Calculated properties

CaMgSb2, (100) film, about 9 Å thick ({100} on the underlying tetragonal axes) by HSE06 => electron affinity χ 3.53 eV
Hf<sub>2</sub>TaS<sub>5</sub>Te (P3m1, trigonal), neutral hafnium-on-tantalum antisite, supercell size: 36 atoms by HSE06+D3(BJ) (remark: doubtful) => DOS near E<sub>F</sub> (about ±0.4 eV) 0.236 states/eV per atom
CrAl<sub>2</sub> (Cmcm, orthorhombic) by r²SCAN => DOS near E<sub>F</sub> (about ±0.4 eV) 0.317 states/eV per atom, highest spin magnetic moment among all atomic sites 2.405 μB
3C-SiC (F-43m, cubic), vanadium at the silicon position, 12.5% V doping by TM => total spin moment m<sub>s</sub> of the cell 1 μB, highest spin magnetic moment among all atomic sites 0.915 μB
Mg4La3Sc (P4/mmm) by PBEsol => DOS near E<sub>F</sub> (about ±0.4 eV) 1.033 states/eV per atom, Voigt–Reuss–Hill shear modulus 20.89 GPa, E<sub>Hill</sub> 53.22 GPa, stiffness matrix element C11 47.36 GPa, stiffness matrix element C12 35.49 GPa, stiffness matrix element C13 34.26 GPa
Sr<sub>2</sub>SnO<sub>4</sub> (Cmce, orthorhombic), phosphorus at the tin position, 25% P doping by PBEsol => computed width of the largest electronic gap close to E<sub>F</sub> 2.385 eV, computed energy separation between the highest filled and lowest empty states 0.000 eV [experimental value: undoped Sr2SnO4 (Cmce): optical gap = 4.6 eV (roughly, at an unstated temperature, by optical absorption)]
Ta<sub>4</sub>GeSi, (101)-cut slab, film thickness ~8 Å by BEEF-vdW => DOS near E<sub>F</sub> (about ±0.2 eV) 0.817 states/eV per atom
Ba<sub>3</sub>Sr<sub>2</sub>Ca (Cmmm, orthorhombic), (1 0 0)-oriented surface, 13.3 Å thick film by r²SCAN => mean nearest-neighbour distance 4.103 Å, film thickness (nucleus to nucleus) 10.59 Å, minimum distance between any two atoms 3.978 Å
Cu<sub>3</sub>AsS<sub>4</sub> (I-42m, tetragonal), molybdenum at the arsenic position, 1 out of 4 by SevenNet-0 (machine-learned potential) => substitution energy -1.47 eV
CaTlSCl (R3m, rhombohedral), isolated sheet, 1 layer thick by r²SCAN+rVV10 => formation energy per atom -1.77 eV atom⁻¹
NbRu2Al (Fm-3m), Ag substituting for Al, 1 in 8 by SCAN (remark: doubtful: it includes the strain energy of another functional's geometry) => substitution energy 3.88 eV
Sc<sub>3</sub>BiN (R-3m, rhombohedral) by PBEsol => atomic volume 17.6 Å³ per atom
Hf<sub>6</sub>Ta<sub>2</sub>Si<sub>2</sub>GeC (C2, monoclinic) by r²SCAN => formation energy per atom -0.52 eV atom⁻¹
WAl<sub>5</sub> (C2/c, monoclinic) by PBEsol => DOS near E<sub>F</sub> (about ±0.4 eV) 0.265 states/eV per atom
VSnS<sub>2</sub>Se<sub>2</sub> (Pm, monoclinic) by LDA => net spin moment 0.11 μB/atom
CsB<sub>3</sub>H<sub>8</sub> (Cmcm, orthorhombic), neutral missing hydrogen atom (site 2 of 3), supercell size: 72 atoms by PBE0 => computed energy separation between the highest filled and lowest empty states 3.133 eV, total spin moment m<sub>s</sub> of the cell 1 μB, highest spin magnetic moment among all atomic sites 0.100 μB
Pt<sub>4</sub>BiSb<sub>3</sub>As<sub>4</sub> (R3, rhombohedral) by HSE06 => computed band gap E<sub>g</sub> 0.00 eV
Ba<sub>2</sub>LaNbO<sub>6</sub> (C2/m, monoclinic) by HSE06 => computed width of the largest electronic gap close to E<sub>F</sub> 4.614 eV, computed energy separation between the highest filled and lowest empty states 4.614 eV
CoPS (P2<sub>1</sub>/c, monoclinic) by HISS => computed band gap E<sub>g</sub> 1.83 eV [experimental value: CoPS (pyrite-type derivative, tetragonal): band gap = 0.4 eV (298 K)]
Zn3SSeTe (Imm2, orthorhombic) by PBEsol (remark: doubtful) => static ε<sub>r</sub> 10.7
Sn<sub>3</sub>S<sub>2</sub>Se<sub>4</sub>, isolated sheet by LDA => ionization potential 6.23 eV
La<sub>3</sub>RhAl<sub>3</sub>Ge<sub>2</sub> (P31m, trigonal), neutral missing lanthanum atom, 27-atom cell, chemical potentials of the pure elements by r²SCAN => defect formation enthalpy ΔH<sub>f</sub> 3.40 eV
Ba<sub>2</sub>LuIrO<sub>6</sub> (Fm-3m, cubic), neutral missing oxygen atom, 30-atom cell, chemical potentials of the pure elements by PBEsol => defect formation enthalpy ΔH<sub>f</sub> 4.09 eV
CaMgLaAg (P4mm, tetragonal), (1 1 0)-oriented surface, 8.0 Å thick film by HISS+SOC => work function Φ 3.02 eV
CrIr<sub>4</sub>Ru (Amm2, orthorhombic) by r²SCAN => DOS near E<sub>F</sub> (about ±0.4 eV) 0.823 states/eV per atom, alloy formation enthalpy from the Amm2 parent compounds CrRu<sub>5</sub> and CrIr<sub>5</sub> -62.62 meV/atom
Ta2NbNi3Al6 (Cm), neutral Al vacancy (site 1 of 6), 36-atom cell by vdW-DF2 => DOS near E<sub>F</sub> (about ±0.4 eV) 0.674 states/eV per atom
TaW2MoP4 (P-6m2), Cl substituting for P (next to 3 Ta and 3 W), 1 in 16 by TM => DOS near E<sub>F</sub> (about ±0.4 eV) 0.465 states/eV per atom
Sr<sub>2</sub>Fe<sub>2</sub>OSe<sub>2</sub>F<sub>2</sub> (I4/mmm, tetragonal), (1 0 0)-oriented surface, 4.0 Å thick film by PET-OMat-S (machine-learned potential) => surface energy per unit area 0.54 J/m^2
Pt<sub>7</sub>Sn (Fm-3m, cubic), neutral missing platinum atom (next to 12 Pt), supercell size: 32 atoms by BEEF-vdW => DOS near E<sub>F</sub> (about ±0.4 eV) 1.034 states/eV per atom
Mg<sub>2</sub>CdZn<sub>4</sub>O<sub>7</sub> (R3m, rhombohedral), neutral missing oxygen atom (site 2 of 7), supercell size: 42 atoms by HSE06 => computed width of the largest electronic gap close to E<sub>F</sub> 1.269 eV, computed energy separation between the highest filled and lowest empty states 1.269 eV
ScZr<sub>2</sub>Co (Pnma, orthorhombic), (1 0 0)-oriented surface, 15.4 Å thick film by MACE-MPA-0 (machine-learned potential) => surface energy per unit area 1.68 J/m^2
MgCdZn2Se4 (P3m1), neutral Mg-on-Cd antisite, 32-atom cell, from the pure elements by LDA (remark: doubtful: it includes the strain energy of another functional's geometry) => defect formation enthalpy ΔH<sub>f</sub> -1.27 eV